Q: What does DFT (r2SCAN) give for strontium zinc oxysulfide in Cmc2_1, orthorhombic?
A: The pressure coefficient of the band gap dE_g/dP is 57.4 meV/GPa, the calculated volume deformation potential of the band gap aV is -3.75 eV, the calculated dE_g^dir/d ln V is -3.75 eV and the bulk modulus is 65.4 GPa.

Q: What does DFT (r2SCAN) give for NaAlW2O8 in C2/c?
A: The pressure coefficient of the band gap dE_g/dP is -0.7 meV/GPa, the calculated volume deformation potential of the band gap aV is 0.03 eV and the bulk modulus is 35.7 GPa.

Task: estimate the DFT (r2SCAN) result for HfPtBa2O6 in Fm-3m, cubic.
Answer: pressure coefficient of the band gap dE_g/dP 27.0 meV/GPa, calculated volume deformation potential of the band gap aV -4.80 eV, calculated dE_g^dir/d ln V -4.79 eV and bulk modulus 178 GPa

Q: What does r²SCAN+rVV10 give for claudetite II (diarsenic trioxide)?
A: The pressure coefficient of the band gap dE_g/dP is -182 meV/GPa, the calculated volume deformation potential of the band gap aV is 3.35 eV, the calculated dE_g^dir/d ln V is 2.64 eV and the bulk modulus is 18.4 GPa.
Experimentally, it has a bulk modulus of 21 GPa (synchrotron powder diffraction in helium to 30 GPa).

Q: What does r²SCAN+U give for VMg3K4F12 in Im-3m, cubic?
A: The pressure coefficient of the band gap dE_g/dP is 32.4 meV/GPa, the calculated volume deformation potential of the band gap aV is -2.52 eV, the logarithmic derivative of the magnetic moment with respect to volume is 0.01 and the bulk modulus is 77.9 GPa.

Task: estimate the r²SCAN+rVV10 result for C5H8N2O3 in P2_1, monoclinic.
Answer: pressure coefficient of the band gap dE_g/dP -105 meV/GPa, calculated volume deformation potential of the band gap aV 1.95 eV, calculated dE_g^dir/d ln V 1.96 eV and bulk modulus 18.5 GPa

Task: estimate the r²SCAN+rVV10 result for CeHBr2 in R3m, rhombohedral.
Answer: pressure coefficient of the band gap dE_g/dP -9.3 meV/GPa, calculated volume deformation potential of the band gap aV 0.21 eV, calculated dE_g^dir/d ln V 0.21 eV, logarithmic derivative of the magnetic moment with respect to volume 0.03 and bulk modulus 22.0 GPa

Task: estimate the DFT (r2SCAN) result for NbSr2Li3N4 in Pnnm, orthorhombic.
Answer: pressure coefficient of the band gap dE_g/dP -2.6 meV/GPa, calculated volume deformation potential of the band gap aV 0.24 eV, calculated dE_g^dir/d ln V 0.23 eV and bulk modulus 91.5 GPa